Calculated properties

DD-r2SCANH with spin-orbit coupling run on matlockite (PbClF) (space group P4/nmm) finished: theoretical band gap = 5.04 eV; vs measured: band gap = 5.2 eV (single crystal, reflection spectroscopy)
r2SCAN+rVV10 run on BiSBr (space group Pnma) finished: heat of formation = -0.61 eV atom⁻¹; vs measured: formation enthalpy = -168 kJ/mol (give or take 0.02, at 298 K, from decomposition pressures)
Boltzmann equation in r2SCAN run on trigonal ordered K0.5Na0.5TaS2 (space group P-3m1, trigonal), temperature: 300 finished: κl,avg (300 K, phonon BTE, r2SCAN) = 16.76 W m⁻¹ K⁻¹
HSE run on Na2GeTeO6 (space group R3) finished: theoretical direct band gap = 5.18 eV, theoretical density = 4.72 g/cm^3, ΔE vs. competing phases = -39 meV per atom